{"compound": "X2-Lu2SiO5", "method": "r2SCAN", "energy of formation [eV per atom]": -3.62}
{"compound": "Sb2SiO5", "space_group": "Cmc21, No. 36", "method": "HSE06", "calculated least direct gap [eV]": 4.39}
{"compound": "Li10Ca2O7", "space_group": "P-3m1", "method": "PBEsol, harmonic", "lowest optical phonon at Γ (negative if imaginary) by PBEsol [cm⁻¹]": 95, "highest phonon at Γ without the LO shift by PBEsol [cm⁻¹]": 697, "lowest phonon among the waves that double the cell (negative if imaginary) by PBEsol [cm⁻¹]": 46, "most imaginary phonon (negative, or 0 if there is none) by PBEsol [cm⁻¹]": 0, "top of the phonon spectrum by PBEsol [cm⁻¹]": 708, "mean phonon frequency by PBEsol [cm⁻¹]": 394}
{"compound": "Ir3Ge7-type Mo3Sb7", "method": "r2SCAN+D4", "volume [Å³ per atom]": 22.0}
{"compound": "Pb3Tc4O12", "space_group": "P4/mmm", "method": "r2SCAN", "volume [Å³ per atom]": 12.8}
{"compound": "RbZnAs", "space_group": "P-6m2", "method": "HSE06", "calculated band gap [eV]": 0.96}
{"compound": "CoThI5Br", "space_group": "P-1", "method": "r2SCAN+U", "energy of formation [eV per atom]": -1.06}
{"compound": "La2BiO3Br3", "space_group": "C2/m, No. 12", "method": "r2SCAN", "density [g/cm³]": 6.39, "energy above competing phases [meV/atom]": -9, "cohesive energy [eV/atom]": 5.14}
{"compound": "RbLuO2", "space_group": "R-3m", "method": "HSE06", "calculated least direct gap [eV]": 5.11, "density [g/cm³]": 7.41, "energy above competing phases [meV/atom]": -84, "experiment": "density = 7.6 g/cm³"}
{"compound": "cerium palladium arsenide (CePd2As2)", "space_group": "P4/nmm, No. 129", "method": "PBE", "energy of formation [eV per atom]": -0.85}
{"compound": "iron chromium oxide (FeCr2O7)", "space_group": "C2, No. 5", "method": "r2SCAN+U", "calculated least direct gap [eV]": 0.73}
{"compound": "erbium molybdenum aluminum germanide (ErMoAl4Ge2)", "space_group": "R-3m, No. 166", "method": "r2SCAN", "energy of formation [eV per atom]": -0.24}
{"compound": "Ni-Pd-Pt compound Ni4PdPt", "space_group": "C2/m, No. 12", "method": "r2SCAN", "density [g/cm³]": 12.14, "energy above competing phases [meV/atom]": 41, "cohesive energy [eV/atom]": 4.76, "states at Fermi level [per eV per atom]": 1.19}
{"compound": "strontium copper arsenide (SrCu4As2)", "space_group": "R-3m, No. 166", "method": "PBE", "net moment [μB per atom]": 0.00}
{"compound": "AgCuS", "space_group": "Cmcm", "method": "PBE", "volume [Å³ per atom]": 19.2, "experiment": "volume = 18.00 Å³/atom (diffraction)"}
{"compound": "PrMn2Si2", "space_group": "I4/mmm", "method": "r2SCAN", "density [g/cm³]": 5.65, "energy above competing phases [meV/atom]": -82, "states at Fermi level [per eV per atom]": 0.61, "experiment": "density = 5.94 g/cm³ (ThCr2Si2 type, powder, 293 K, from lattice constants, neutron diffraction)"}
{"compound": "manganese aluminum silicide (MnAlSi)", "space_group": "P4/nmm, No. 129", "system": "double counting: fixed, kelvin: 600", "method": "PBEsol+DMFT at 600 K with a fixed double counting, paramagnetic", "paramagnet's gap by DMFT [eV]": 0.3, "paramagnet's largest lasting local moment along one axis by DMFT [μB]": 0.1, "largest instantaneous local moment along one axis by DMFT [μB]": 1.74}
{"compound": "sodium lithium niobium oxide (NaLi2NbO4)", "space_group": "I-42m, No. 121", "method": "HSE06", "volume [Å³ per atom]": 12.2}
{"compound": "indium niobium telluride (In3NbTe4)", "space_group": "I-43m, No. 217", "method": "r2SCAN", "net moment [μB per atom]": 0.00}
{"compound": "barium lanthanum rhodium phosphide (BaLaRh4P4)", "space_group": "P4/mmm, No. 123", "method": "r2SCAN", "net moment [μB per atom]": 0.00}
{"compound": "sodium tantalum selenide (Na3TaSe4)", "space_group": "I-43m, No. 217", "method": "HSE06", "calculated least direct gap [eV]": 2.44}
{"compound": "GdTe2O5Cl", "space_group": "P4/nmm", "method": "r2SCAN+rVV10", "energy of formation [eV per atom]": -1.94}
{"compound": "La-Al compound LaAl2", "space_group": "I41/amd, No. 141", "method": "r2SCAN", "energy of formation [eV per atom]": -0.50, "experiment": "LaAl2 (Fd-3m): formation enthalpy = -150.7 kJ/mol"}
{"compound": "iron nickel phosphide (FeNiP)", "space_group": "P-62m, No. 189", "method": "r2SCAN", "volume [Å³ per atom]": 11.2}
{"compound": "cubic K2GeF6", "method": "r2SCAN", "energy of formation [eV per atom]": -2.99, "experiment": "K2GeF6 (P-3m1): formation enthalpy = -2603 kJ/mol (at 298 K, by solution calorimetry)"}
{"compound": "lithium barium magnesium germanide (Li2BaMg2Ge2)", "space_group": "R-3m, No. 166", "method": "r2SCAN", "energy of formation [eV per atom]": -0.51}
{"compound": "rubidium lutetium bromide (RbLuBr4)", "space_group": "P2/c, No. 13", "method": "PBE", "volume [Å³ per atom]": 41.1}
{"compound": "La-Pt-Al compound LaPtAl", "space_group": "Pnma, No. 62", "method": "r2SCAN", "net moment [μB per atom]": 0.00}
{"compound": "MgVBrCl3", "space_group": "P2/m, No. 10", "method": "r2SCAN linear response, mean field", "mean-field Néel temperature by linear response [K]": 541}
{"compound": "Cs5AuSn4", "space_group": "P4/n", "method": "HSE06", "calculated band gap [eV]": 1.00}
{"compound": "Mn3Cu3SiP2", "space_group": "P-62m, No. 189", "method": "r2SCAN", "energy of formation [eV per atom]": -0.31}
{"compound": "rubidium silver rhodium chloride (Rb2AgRhCl6)", "space_group": "Fm-3m, No. 225", "method": "r2SCAN+rVV10", "density [g/cm³]": 3.99, "energy above competing phases [meV/atom]": -7, "cohesive energy [eV/atom]": 3.31}